Computed values

At the AMSET without the carriers' screening of phonons (r2SCAN's bands fitted to HSE06's, with spin-orbit coupling) level, SnGe2O6 [P42/mnm, #136] (temperature: 900, bands: hse06, carriers: holes, doping: 19) shows a Seebeck coefficient calculated with AMSET at 900 K and a hole concentration of 10¹⁹ cm⁻³ of 457 uV/K, a maximum p-type power factor at 900 K from AMSET of 1.9 μW/(cm K²), a maximum p-type power factor along the best axis at 900 K from AMSET of 2.2 μW/(cm K²), an AMSET p-type PF_best/PF_worst at 900 K and the optimal doping for the best axis of 1.5 and a figure of merit zT at 900 K and optimal hole doping, using an assumed value of κ_l of 0.15.
According to r²SCAN, a (10-11)-oriented surface of Ca2Rh3Ge [R-3m, #166] has a work function Φ of 2.64 eV.
At the r2SCAN+rVV10 level, Al4TiO8 [C2/m, #12] shows a calculated density of 3.59 g/cm^3, an E_compound − E_competing phases of 33 meV/atom and a cohesion energy of 6.62 eV atom⁻¹.
At the phonons alone in PBEsol, with the spins held in order, at 300 K level, Zr3FeCo8 [R3m, #160] shows an electronic mean free path ℓ (300 K, phonon scattering only) of 3.4 nm and a ρ_ph(300 K) of 69.25 μΩ cm.
According to Boltzmann equation in r2SCAN, Co2O3 [Pbcn, #60] has a coherence fraction κ_C/(κ_P + κ_C) at 300 K from r2SCAN BTE calculations of 1.00 %, a κ_L,max/κ_L,min at 300 K (r2SCAN, BTE) of 1.31, a minimum over directions of the lattice thermal conductivity κ_l at 300 K from r2SCAN Boltzmann transport of 49.47 W/mK, a r2SCAN BTE mode-averaged phonon linewidth normalized by frequency at 300 K of 0.40 %, a lattice thermal conductivity (κ_xx + κ_yy + κ_zz)/3 at 300 K (r2SCAN, BTE) of 58.67 W/mK and an isotropically averaged lattice contribution to the thermal conductivity for a crystallite size of 20 nm at 300 K (DFT, r2SCAN) of 12.52 W/mK.
At the HSE06 level, In4AsP3 [Amm2, #38] shows a calculated minimum direct band gap of 1.11 eV.
At the HSE06 level, Cu2BeGeSe4 [I-4, #82] shows a calculated energy band gap of 1.36 eV.
At the r²SCAN level, ScMoSi [P-62m, #189] shows a calculated density of 5.56 g/cm^3, an E_compound − E_competing phases of 148 meV/atom, a cohesion energy of 5.29 eV atom⁻¹ and a DOS at the Fermi level of 0.57 per eV per atom.
As measured, SiO2 (P3121) has a thermal conductivity of 6.21 W/(m K) (single crystal, in the basal plane, 300 K, TPRC recommended value from compiled measurements) and a thermal conductivity of 10.8 W/(m K) (along c, 295 K, beam-offset square-pulsed source thermoreflectance). According to r2SCAN+rVV10, coesite (SiO2) has a κ_L along a at 300 K (BTE, r2SCAN) of 8.42 W/mK, a component of the lattice thermal conductivity tensor along b at 300 K (DFT-r2SCAN, BTE) of 6.61 W/mK, a κ_L along c at 300 K (r2SCAN-BTE) of 8.50 W/mK, a phonon MFP at 50% of cumulative κ_L at 300 K from the Boltzmann transport equation with r2SCAN of 31.8 nm, a κ_L (avg., isotopically pure, 300 K, r2SCAN-BTE) of 8.30 W/mK and a relative weight of four-phonon processes in the scattering of heat-conducting phonons at 300 K (r2SCAN Boltzmann transport) of 16.7 %.
At the r2SCAN+U level, GdYV2O8 [I-4m2, #119] shows a calculated density of 4.87 g/cm^3 and an E_compound − E_competing phases of 1 meV/atom.
At the r²SCAN level, Y3ThMn4Si4 [P4mm, #99] shows a shear modulus of 64 GPa and a Young's modulus of 154 GPa.
At the HSE06 level, wurtzite CdO [P63mc] shows a phonon thermal conductivity along a at 300 K from the BTE with HSE06 force constants of 18.86 W/mK, a κ_L along b at 300 K (BTE, HSE06) of 18.86 W/mK, a phonon thermal conductivity along c at 300 K from Boltzmann transport calculations with the HSE06 hybrid functional of 24.49 W/mK, a κ-weighted median phonon MFP (HSE06, BTE, 300 K) of 41.7 nm, an average lattice thermal conductivity without isotope scattering at 300 K from the Boltzmann transport equation using HSE06 of 21.65 W/mK and a Γ_4ph/Γ_total of heat-carrying modes (300 K, BTE, HSE06) of 13.7 %.
At the HSE06 level, La3CuSiSe7 [P63, #173] shows a calculated energy band gap of 2.27 eV.
According to r²SCAN, Zn3BeS4 [R3m] has a ΔH_f of -1.00 eV atom⁻¹.
According to r²SCAN, Y6CN2 [C2/m, #12] has a volume of 21.9 A^3/atom.
At the r2SCAN+rVV10 level, In3Se2 [R-3m, #166] shows a calculated energy band gap of 0.00 eV.
At the r²SCAN level, Mg5OS4 [I-4m2, #119] shows a volume of 19.6 A^3/atom.
According to fully quasi-harmonic phonons in HSE06 (with r2SCAN's k-mesh correction), double perovskite La2ZnTiO6 has an α_V/3 (300 K, full QHA, HSE06) of 10.0 ppm/K.
At the r2SCAN+rVV10 level, a (010)-oriented surface of β-Li3PO4 shows a γ_surf of 0.69 J/m^2.
According to r²SCAN, a (20-3)-oriented surface of La4IrO7 [C2/m, #12] has a work function Φ of 3.57 eV.
At the Boltzmann equation in r2SCAN, with Zr's mass set to 178.5 level, SrZrP2 [R-3m] (temperature: 300, mass of: Zr, mass: 178.5) shows a mean fractional linewidth ⟨Γ/ω⟩ at T = 300 K from the phonon BTE (r2SCAN, one element assigned a different mass) of 1.12 %, a relative coherence contribution to the lattice thermal conductivity at 300 K (BTE, r2SCAN, one element's mass changed) of 1.11 %, a r2SCAN BTE 4ph share of heat-carrying phonon scattering at T = 300 K with mass substitution on one element of 7.1 % and a mean free path above which phonons carry half of the heat at 300 K (Boltzmann transport equation, r²SCAN, altered mass for one element) of 22.7 nm.
At the harmonic phonons (r2SCAN+U+rVV10, with PBEsol+U's Born charges) level, Ti2Si2O7 [C2/m] shows a lowest optical phonon frequency at Γ from r2SCAN+U (negative if imaginary) of -67 cm⁻¹, a r2SCAN+U wavenumber of the highest optical mode at Γ excluding the non-analytical term of 1177 cm⁻¹, a r2SCAN+U frequency of the lowest cell-doubling zone-boundary phonon (imaginary modes listed as negative) of -158 cm⁻¹, a r2SCAN+U most negative phonon frequency (0 if no imaginary modes) of -158 cm⁻¹ and a maximum phonon frequency (r2SCAN+U) of 1241 cm⁻¹.
At the r²SCAN level, NbV2O7 [Pa-3, #205] shows a middle principal plasma frequency normalised by the highest of 1, a flat-surface absorptance averaged over the solar spectrum of 80 %, a luminous transmittance in daylight (10 nm film) of 94 %, a quasi-static Q_LSPR (−ε_1/ε_2) at 633 nm of 0.00, an optical reflectivity at a wavelength of 633 nm of 6 % and a reflectance difference between polarizations at 633 nm of 0 points.
According to r²SCAN, a (311)-oriented surface of MgAg2Sn [Fm-3m, #225] (remark: perhaps lowered by a distortion) has a γ_surf of 0.48 J/m^2.
According to r2SCAN, from the Fermi surface, YPt2Sn [P63/mmc, #194] has a mean plasma frequency of 4.77 eV.
At the r2SCAN+rVV10 level, a (01-12)-oriented surface of PrSmS3 [R-3, #148] shows a γ_surf of 0.70 J/m^2.
Measurements on AgAlO2 (P63/mmc) find a volume of 11.09 Å³/atom (diffraction). According to r²SCAN, AgAlO2 [P63/mmc, #194] has a volume of 11.0 A^3/atom.
According to r²SCAN, BiSbO5 [P212121] has a LTC in the direction of easiest heat flow at 300 K from the phonon Boltzmann equation at the r2SCAN level of 2.59 W/mK.
According to r²SCAN, a (10-12)-oriented surface of HfZr2C3 [P-3m1, #164] has a γ_surf of 1.77 J/m^2.
At the r2SCANh level, LaPaTe4 [R-3m, #166] (remark: without LO-TO splitting) shows a highest optical phonon frequency at Γ of 140 cm⁻¹.
At the r²SCAN level, Ti3AlO [Pm-3m] shows a calculated density of 4.47 g/cm^3, an E_compound − E_competing phases of 85 meV/atom, a cohesion energy of 5.40 eV atom⁻¹ and a DOS at the Fermi level of 0.99 per eV per atom.
At the r2SCAN+rVV10 level, Na2ZnGe [Cmcm, #63] shows a ΔH_f of -0.19 eV atom⁻¹.